DFT results

compound  space group  case  method  remark  result  expt.
BaSrMn2O6  P-6m2  spins alternating (0001) planes  DFT-PBE  -  highest spin moment of any atom 2.532 μ_B  -
trigonal Mo3Re7  P3m1  at p = 10 GPa  DFT-PBEsol  -  relative change in volume ΔV/V0 -2.702 %  -
cubic Mg3ZnO4  Pm-3m  sheared by +3.6% between the [001] and [110] axes  PET-OMAD-S (machine-learned potential)  without LO-TO splitting  highest optical phonon frequency at Γ 526 cm⁻¹  -
tetragonal Mn2HgPb  P4/mmm  -  PET-OMat-S (machine-learned potential)  not the ground state  average volume per atom 20 A^3/atom  -
Ca2Cl3Br  P3m1  -  PET-MAD-S 1.6+D3(BJ) (machine-learned potential)  without LO-TO splitting  highest optical phonon frequency at Γ 295 cm⁻¹  -
tetragonal copper(II) oxide  P42/mmc  under uniaxial strain of +1% in the [110] direction  DFT-PBE  without LO-TO splitting  highest optical phonon frequency at Γ 517 cm⁻¹  unstrained CuO (monoclinic (tenorite), C2/c): highest zone-centre phonon 625 cm⁻¹ (powder, 300 K, Raman spectroscopy)
trigonal ScInAlN3  P3m1  sheared by +5.4% between the [1-100] and [0001] axes  DFT-PBE  -  electron effective mass m* 0.48 m_e  -
trigonal Ga4SeS3  P3m1  +2.4% [1-100] uniaxial strain, lateral dimensions fixed  PBE+D3(BJ)  -  calculated lowest direct bandgap 1.094 eV  -
hexagonal ZrMo2N3  P6322  +2.4% equibiaxial strain in (11-20)  PET-OMat-S (machine-learned potential)  -  average volume per atom 11 A^3/atom  -
hexagonal V6AlSiC4  P-6m2  -  PET-MAD-S 1.6 (machine-learned potential)  without LO-TO splitting  highest optical phonon frequency at Γ 683 cm⁻¹  -
monoclinic CdZnW2O8  P2  -1.5% equibiaxial strain in (100)  DFT-PBE  -  electron effective mass m* 1.87 m_e  -
rhombohedral LiAg3H4F8  R-3m  at p = 1.5 GPa  DFT (LDA)  doubtful  harmonic average of the effective mass of holes over crystal directions 7.752 m_e  -
trigonal VB2O4F  P32  -  PBE+U  -  cell parameter a 6.154 Å; c 6.361 Å  -
hexagonal TiNbInC  P63mc  -  SevenNet-0 (machine-learned potential)  -  heat of formation -0.6 eV per atom  -
rhombohedral cadmium(II) chloride  R-3m  -0.75% equibiaxial strain in (0001)  DFT (r2SCAN)  -  calculated lowest direct bandgap 4.356 eV  unstrained CdCl2 (R-3m): band gap 6.4 eV (single crystal, near-normal-incidence reflectance)
CsCl-type CoFe  -  under uniaxial strain of -2% in the [110] direction  CHGNet 0.3.0 (machine-learned potential)  -  E(ε) − E(0) -2.892 meV atom⁻¹; uniaxial stress (tension positive) 1.705 GPa  -
tetragonal Cd3S2Se  I-4m2  -  DFT-PBE  -  heat of formation -0.6 eV per atom  -
PbSi4C5  I-4  -  DFT-PBEsol  -  average volume per atom 12 A^3/atom  -
monoclinic Ge2BiSbS5  Cm  under uniaxial strain of -1.5% in the [001] direction  DFT-PBEsol  -  E(ε) − E(0) 1.549 meV atom⁻¹; uniaxial stress (tension positive) -1.354 GPa  -
2H-tungsten diselenide  -  sheared by +1.5% between the [1-100] and [0001] axes  DFT-PBEsol  -  harmonic average of the effective mass of holes over crystal directions 0.832 m_e  WSe2 (1H monolayer, P63/mmc): hole mass 0.42 m_e (monolayer, doped, scanning SET compressibility)
tetragonal ZnSnO2  P4mm  -  PBE+D3(BJ)  doubtful: the cell is unstable against strain in DFT  single-crystal elastic constant C11 90.60 GPa; single-crystal elastic constant C12 83.84 GPa; single-crystal elastic constant C13 9.66 GPa; single-crystal elastic constant C33 20.53 GPa; single-crystal elastic constant C44 -5.17 GPa  -
rhombohedral Cu2ClBr  R-3m  -  DFT (LDA)  -  average volume per atom 16 A^3/atom  -
Si3Ge3N8  Cc  +1.8% shear strain between [001] and [010]  DFT-PBEsol  doubtful  harmonic average of the effective mass of holes over crystal directions 1.484 m_e  -
hexagonal GaAlBAs3  P63mc  -  hybrid DFT (HSE06)  -  calculated E_gap 0.0 eV  -
monoclinic Ge8Si7C  Cm  -  DFT-PBE  doubtful: it includes the strain energy of another functional's geometry  heat of formation 0.2 eV per atom  -
tetragonal V2Al5  P4/mbm  +1% equibiaxial strain in (001)  DFT-PBEsol  -  D(E) averaged from about 0.4 eV below to about 0.4 eV above EF 0.613 states/eV per atom; E(ε) − E(0) 2.844 meV atom⁻¹; avg. in-plane stress (+ = tension) 2.721 GPa  -
trigonal MgZn2S3  P3m1  -  DFT-PBE  -  electron effective mass m* 0.20 m_e  -
tetragonal TiZrN2  P4/mmm  -  AM05  -  average volume per atom 11 A^3/atom  -
orthorhombic Pb2TiRuO6  Pmm2  +1.6% equibiaxial strain in (001)  DFT-PBE  -  average volume per atom 13 A^3/atom  -
alpha-B  R-3m  +1.2% shear strain between [1-100] and [0001]  DFT-PBE  -  harmonic average of the effective mass of holes over crystal directions 0.282 m_e  unstrained B (β-rhombohedral, R-3m): hole mass 1.8 m_e
chalcopyrite copper gallium selenide  I-42d  +1.6% equibiaxial strain in (001)  DFT (LDA)  -  E(ε) − E(0) 2.996 meV atom⁻¹; avg. in-plane stress (+ = tension) 1.394 GPa  -
tetragonal Sr2SnZrO6  P4/mmm  -  HSEsol  -  calculated lowest direct bandgap 5.468 eV  -